Simulation summary

WMoS₂Te₂ (P3m1, trigonal), -1.6% uniaxial strain along [1-100] by rev-vdW-DF2 → volume 21.3 Å³/atom
ordered CdSe₀.₃₇₅Te₀.₆₂₅ (Pm, monoclinic) by DFT-LDA → volume 30.9 Å³/atom
WS₂ (P2₁/c, monoclinic), -1% uniaxial strain along [001] by AM05 → volume 16.6 Å³/atom [expt.: unstrained WS2 (R3m): volume = 17.74 Å³/atom (diffraction)]
SiO₂ (P3₁21, trigonal) by DFT-LDA → volume 12.3 Å³/atom [expt.: volume = 12.54 Å³/atom (diffraction)]
MoPdGe (P6̄2m, hexagonal), +3% biaxial strain in the (10-10) plane by DFT (PBE) → volume 15.9 Å³/atom
cubic perovskite BaGeO3 (Pm-3m), started as Pm-3m by r2SCAN meta-GGA → volume 12.1 Å³/atom
D022 TaAl₃ by DFT (PBE) → volume 16.0 Å³/atom [expt.: volume = 15.75 Å³/atom (293 K, diffraction)]
MgZnIn₄O₈ (F4̄3m, cubic), at 6 GPa by PET-OMat-S+D3(BJ) (machine-learned potential) → volume 12.5 Å³/atom
cubic perovskite KNiF₃ (Pm3̄m, cubic) by PBEsol+U (remark: not the ground state) → volume 12.8 Å³/atom
CoNi₂Si₆ (P3̄m1, trigonal), +1.2% uniaxial strain along [0001] by GFN1-xTB (tight binding) → volume 14.5 Å³/atom
Al2NP (P3m1) by optB86b-vdW → volume 15.1 Å³/atom
SrIn₂Si₂ (P4mm, tetragonal) by PET-OMat-S (machine-learned potential) → volume 30.5 Å³/atom
Mg₂Hg₂S₃Se (R3m, rhombohedral) by MACE-MPA-0 (machine-learned potential) → volume 26.1 Å³/atom
NaCl-type LiH by MACE-MPA-0+D3(BJ) (machine-learned potential) → volume 7.4 Å³/atom [expt.: volume = 8.16 Å³/atom (diffraction)]
rhombohedral perovskite KNbO₃, -0.8% uniaxial strain along [11-20] by DFT (PBE) → volume 13.4 Å³/atom [expt.: unstrained KNbO3 (P4mm): volume = 12.98 Å³/atom (diffraction)]
stishovite-type BeF₂ by PET-OMat-S (machine-learned potential) → volume 7.9 Å³/atom [expt.: BeF2 (P6222): volume = 12.43 Å³/atom (diffraction)]
Ca₂SiO₄ (P3̄m1, trigonal) by SevenNet-0 (machine-learned potential) → volume 13.4 Å³/atom [expt.: Ca2SiO4 (P21/c): volume = 12.32 Å³/atom (diffraction)]
SrFePt (Imma), +1.2% uniaxial strain along [100] by DFT (PBEsol) → volume 18.6 Å³/atom
γ-Y2Si2O7 (P21/c), -0.75% biaxial strain in the (001) plane by DFT (PBEsol) → volume 12.7 Å³/atom [expt.: unstrained Y2Si2O7 (C2/m): volume = 12.92 Å³/atom (280 K, diffraction)]
Sb₂S₃ (C2/m, monoclinic), -4.5% uniaxial strain along [100] by revPBE+D3(BJ) → volume 22.1 Å³/atom [expt.: unstrained Sb2S3 (Pnma): volume = 24.30 Å³/atom (diffraction)]
4H-Ge, +3% biaxial strain in the (10-10) plane by DFT (PBEsol) → volume 24.0 Å³/atom [expt.: unstrained Ge (Fd-3m): volume = 22.63 Å³/atom (diffraction)]
Sn₂CSi₅ (Cmm2, orthorhombic) by r2SCAN meta-GGA → volume 20.4 Å³/atom
CoNiCu (C2), -3% biaxial strain in the (010) plane by MACE-MPA-0 (machine-learned potential) → volume 10.9 Å³/atom
Fe2CoNi (Cm), at 10 GPa by DFT (PBE) → volume 10.8 Å³/atom
Sc2O3 (P42/mcm) by DFT-LDA → volume 12.5 Å³/atom [expt.: Sc2O3 (Ia-3): volume = 11.96 Å³/atom (diffraction)]
TaVO5 (Cm) by DFT (PBEsol) → volume 12.9 Å³/atom [expt.: TaVO5 (Pnma): volume = 16.19 Å³/atom (diffraction)]
CsCl-type TaRu by r2SCAN meta-GGA → volume 15.8 Å³/atom [expt.: volume = 16.19 Å³/atom (diffraction)]
PtGe (P63/mmc) by DFT (PBEsol) → volume 16.9 Å³/atom [expt.: PtGe (Pnma): volume = 16.14 Å³/atom (diffraction)]
ZnBC (P6̄m2, hexagonal) by PET-OMat-S (machine-learned potential) → volume 10.0 Å³/atom
ordered Si₀.₂₅Ge₀.₇₅O₂ (Immm, orthorhombic), at 6 GPa by DFT (PBEsol) → volume 8.8 Å³/atom
W₄CoAl₇ (Imm2, orthorhombic) by EAM (force field) (remark: doubtful: it relaxed to a cell whose proportions differ from the given one's by over 8%) → volume 16.6 Å³/atom
NiPtCuAl (F4̄3m, cubic) by DFT (PBE) → volume 13.2 Å³/atom